DFT results

B2 potassium bromide was studied in DFT-PBEsol, where its ⟨ε∞⟩ equals 2.986, its long-wavelength refractive index n∞ averaged over polarisation directions equals 1.728 and its Δn (ne − no) equals 0.000. Measurements on KBr (Fm-3m) find an electronic permittivity of 2.3 (square of refractive index). Measurements on KBr (NaCl type, Fm-3m) find a refractive index of 1.559 (at 589 nm, 291 K).
Within DFT-PBE, cubic barium titanate is found to have a ⟨ε∞⟩ of 6.783, a long-wavelength refractive index n∞ averaged over polarisation directions of 2.604 and a Δn (ne − no) of 0.000. Measurements on it find a refractive index of 2.4 (cubic perovskite, single crystal, paraelectric phase). Measurements on BaTiO3 (P4mm) find an electronic permittivity of 5.8 (square of refractive index) and a size of the birefringence of 0.097 (single crystal, at 450 nm).
Within DFT-PBEsol, K2TlBi3S6 in C2/m (remark: doubtful: it relaxed to a cell whose proportions differ from the given one's by over 8%) is found to have a ⟨ε∞⟩ of 10.05 and a long-wavelength refractive index n∞ averaged over polarisation directions of 3.170.
Within DFT-PBE, Si5GeN8 in I-4 is found to have a ⟨ε∞⟩ of 4.861, a long-wavelength refractive index n∞ averaged over polarisation directions of 2.205 and a Δn (ne − no) of 0.001.
ZnCd5S6 in P31m was studied in DFT-PBEsol (remark: doubtful), where its ⟨ε∞⟩ equals 6.254 and its long-wavelength refractive index n∞ averaged over polarisation directions equals 2.501.
Na4MoWO8 in F-43m was studied in PBEsol+U, where its ⟨ε∞⟩ equals 2.897, its long-wavelength refractive index n∞ averaged over polarisation directions equals 1.702 and its Δn (ne − no) equals 0.000.
Within DFT-PBEsol, AlInB2O6 in R-3 is found to have a ⟨ε∞⟩ of 3.517, a long-wavelength refractive index n∞ averaged over polarisation directions of 1.875 and a Δn (ne − no) of -0.105.
zinc-blende AlP in F-43m was studied in DFT-PBEsol, where its ⟨ε∞⟩ equals 8.305, its long-wavelength refractive index n∞ averaged over polarisation directions equals 2.882 and its Δn (ne − no) equals 0.000. Measurements on it find an electronic permittivity of 7.5 (zinc-blende) and a refractive index of 3 (zincblende, at 500 nm).
MgCd3Zn2S6 in C2 was studied in DFT-PBEsol, where its ⟨ε∞⟩ equals 5.809 and its long-wavelength refractive index n∞ averaged over polarisation directions equals 2.410.
cubic perovskite strontium titanate was studied in DFT-PBE, where its ⟨ε∞⟩ equals 6.336, its long-wavelength refractive index n∞ averaged over polarisation directions equals 2.517 and its Δn (ne − no) equals 0.000. Measurements on it find an electronic permittivity of 5.2 (perovskite) and a refractive index of 2.3853 (at 640 nm). Measurements on SrTiO3 (phase not stated) find a size of the birefringence of 0.001 (single crystal, 99% 18O-substituted, ferroelectric, approximate low-temperature maximum, zero field, rotating analyzer).
Within PBE+D3, Mg2CdZnO4 in Amm2 is found to have a ⟨ε∞⟩ of 3.825 and a long-wavelength refractive index n∞ averaged over polarisation directions of 1.956.
Ga2AlP3 in I-4m2 was studied in DFT (r2SCAN), where its ⟨ε∞⟩ equals 8.649 and its long-wavelength refractive index n∞ averaged over polarisation directions equals 2.941.
ScAlN2 in P-4m2 was studied in DFT-PBE, where its ⟨ε∞⟩ equals 5.919.
Within DFT-PBE, MgZnSe2 in P63mc is found to have a ⟨ε∞⟩ of 5.883.
Within DFT (LDA), LiTaO3 in P4/mbm is found to have a ⟨ε∞⟩ of 5.505. In experiments on LiTaO3 (R3c), the electronic permittivity is 4.5 (single crystal, in the basal plane, 300 K, infrared reflectivity fit).
Within DFT-PBEsol, Cd4SeS3 in P-43m (remark: doubtful) is found to have a ⟨ε∞⟩ of 7.072 and a long-wavelength refractive index n∞ averaged over polarisation directions of 2.659. In experiments on CdSe0.25S0.75 (alloy, P63mc), the refractive index is 2.32 (film, transmission).
Within DFT-PBEsol, Si3SnC2 in P321 (remark: doubtful) is found to have a ⟨ε∞⟩ of 15.57 and a long-wavelength refractive index n∞ averaged over polarisation directions of 3.946.
ZrSiO4 in P321 was studied in DFT-PBE, where its ⟨ε∞⟩ equals 2.507, its long-wavelength refractive index n∞ averaged over polarisation directions equals 1.583 and its Δn (ne − no) equals 0.012. Experiment gives ZrSiO4 (phase not stated) an electronic permittivity of 3.8 (refractive index squared) and a refractive index of 2 (at 589 nm). Experiment gives ZrSiO4 (zircon, I41/amd) a size of the birefringence of 0.055 (single crystal, visible).
BaSrHfZrO6 in Cm was studied in DFT-PBEsol, where its ⟨ε∞⟩ equals 4.699 and its long-wavelength refractive index n∞ averaged over polarisation directions equals 2.168.
Cs2CdS2O6 in R-3m was studied in DFT-PBEsol, where its ⟨ε∞⟩ equals 3.193, its long-wavelength refractive index n∞ averaged over polarisation directions equals 1.787 and its Δn (ne − no) equals -0.112.
Within DFT-PBE, B3 magnesium sulfide is found to have a ⟨ε∞⟩ of 4.023, a long-wavelength refractive index n∞ averaged over polarisation directions of 2.006 and a Δn (ne − no) of 0.000. Experiment gives MgS (Fm-3m) a refractive index of 2.268 (at 589 nm, 298 K). Experiment gives MgS (rock-salt, Fm-3m) an electronic permittivity of 5.11.
In2ScAlO6 in R3 was studied in DFT-PBEsol, where its ⟨ε∞⟩ equals 4.554, its long-wavelength refractive index n∞ averaged over polarisation directions equals 2.134 and its Δn (ne − no) equals -0.072.
SnSiGe2O8 in P-1 was studied in DFT-PBEsol, where its ⟨ε∞⟩ equals 4.242 and its long-wavelength refractive index n∞ averaged over polarisation directions equals 2.060.
Within DFT-PBE, beta-HGaO2 is found to have a ⟨ε∞⟩ of 3.986 and a long-wavelength refractive index n∞ averaged over polarisation directions of 1.996. Measurements on HGaO2 (Pnma) find a refractive index of 1.827 (at 589 nm).